We ran PBE on a nanosheet of VSe$_{2}$ and found that its largest local magnetic moment (spin contribution) is 0.999 μ_B.

We ran MACE-MPA-0 (machine-learned potential) on Ta$_{4}$Al$_{3}$C$_{6}$ (#194) and found that its formation energy is -0.41 eV per atom.

When Mn2FeNi9 (P4/mmm) is calculated with WC, the net spin moment is 1.24 μ_B/atom.

When ordered Hf$_{0.5}$Zr$_{0.5}$O$_{2}$ (#65) (at 4 GPa) is calculated with PBEsol, the unit-cell parameter a is 6.780 Å, the length of lattice vector b is 6.793 Å, the unit-cell edge length c is 3.209 Å, the ρ is 7.498 g/cc and the average distance from each atom to its closest neighbor is 2.069 Å.

We ran PBEsol on CdCoO$_{3}$ (#123) (initial symmetry P4/mbm) and found that its ρ is 7.119 g/cc, its average distance from each atom to its closest neighbor is 1.984 Å, its unit-cell parameter a is 3.598 Å and its shortest Co nearest-neighbor distance is 1.799 Å.

When FePt (Pm-3m) is calculated with r2SCAN (remark: not the ground state), the formation energy is -0.18 eV per atom. In the lab, FePt (P4/mmm) shows a formation enthalpy of -45.9 kJ/mol (give or take 0.02).

When a nanosheet of SnO (ε$_{xx}$ = +3%, other strain components zero, x ∥ shortest lattice vector) is calculated with LDA (VWN), the average electron effective mass is 0.44 m_0.

When LaSi$_{2}$ (#191) is calculated with PBEsol, the density of states within about 0.2 eV of the Fermi energy is 0.742 states/eV per atom.